First-principles data

* Ba₅Sb₂O₂ (space group Cc): r2SCAN+rVV10 V/N 35 Å³/atom
* Li2SnSe3 (space group Cc): r2SCANh V/N 26 Å³/atom [measured: volume = 25.08 Å³/atom (173 K, diffraction)]
* Ti(NO₃)₄ (space group P2₁/c): HSE06+D3 V/N 13 Å³/atom [measured: volume = 13.18 Å³/atom (diffraction)]
* Mg₃Ga₂Se₆ (space group R3): r2SCAN+rVV10 V/N 26 Å³/atom